Computed values

1. CdMgPI in P3m1, No. 156, +1% biaxial strain in the (0001) plane: HSE06 theoretical band gap Eg 1.2 eV
2. ordered Sn1.5Ge0.5C in I-4m2, No. 119: PBEsol theoretical band gap Eg 0.0 eV
3. GeInSbTe4, sheet: PBE theoretical band gap Eg 0.4 eV
4. GaBSb2 in R3m, No. 160: TPSS theoretical band gap Eg 0.0 eV
5. ScLaMgO4 in I4mm, No. 107, on the lattice of MgLaLuO4: SCAN theoretical band gap Eg 3.2 eV
6. SnSi5C6 in P3m1, No. 156, -4.5% uniaxial strain along [0001], other dimensions held: HSEsol theoretical band gap Eg 1.5 eV
7. HgZn2SeTe2 in I-4m2, No. 119, on the lattice of Cd2HgSeTe2: HSE06 theoretical band gap Eg 0.7 eV
8. ordered Sn0.5Ge0.5Se in Pmc21, No. 26, +2% uniaxial strain along [100], other dimensions held: PBE theoretical band gap Eg 0.7 eV
9. Ti3O4Te2 in P-3m1: r2SCAN theoretical band gap Eg 0.0 eV
10. shandite-type Pb2Ni3Se2, -0.75% biaxial strain in the (10-10) plane: PBEsol theoretical band gap Eg 0.0 eV
11. Al2TaTi in P3m1, No. 156, +1.2% biaxial strain in the (0001) plane: PBE theoretical band gap Eg 0.0 eV
12. Sn6Cu3AuCo2 in P312, No. 149, +2.4% uniaxial strain along [11-20]: PBE theoretical band gap Eg 0.0 eV
13. cadmoselite (cadmium(II) selenide): PBE theoretical band gap Eg 0.5 eV [measured: band gap 1.8 eV (0 K)]
14. W2GaCuO8 in C2/c, No. 15, +2% biaxial strain in the (100) plane, other dimensions held: PBE0 theoretical band gap Eg 2.6 eV
15. GaCaLiAs2 in P3m1, No. 156, -3.6% biaxial strain in the (0001) plane, other dimensions held: r2SCAN0 theoretical band gap Eg 1.6 eV
16. Ru2B3 in P63/mmc, -1% biaxial strain in the (10-10) plane: PW91 theoretical band gap Eg 0.0 eV
17. Al2GeSiO7 in Cm: PBE0@PBE theoretical band gap Eg 6.4 eV
18. ordered RuGe0.5Si0.5 in P21, No. 4, -2% biaxial strain in the (001) plane: PBEsol theoretical band gap Eg 0.0 eV [measured: unstrained RuGe0.5Si0.5 (alloy, P213): band gap 0.2 eV (electrical transport)]
19. ordered Bi2S0.5Se2.5, sheet: HSE06@PBE theoretical band gap Eg 1.4 eV
20. AlBN2 in P3m1, No. 156, +3% biaxial strain in the (0001) plane: LDA theoretical band gap Eg 3.8 eV
21. rhombohedral AlBiO3: r2SCAN theoretical band gap Eg 3.4 eV
22. ordered Zr0.5Hf0.5O2 in Pnc2, No. 30: PBEsol theoretical band gap Eg 4.5 eV
23. 2H-gallium monophosphide: HSE06 theoretical band gap Eg 2.2 eV [measured: GaP (P63mc): band gap 2.19 eV (nanostructure, film, 10 K, photoluminescence excitation)]
24. SiGe5 in I-4m2, No. 119, at 4.5 GPa: LDA theoretical band gap Eg 0.4 eV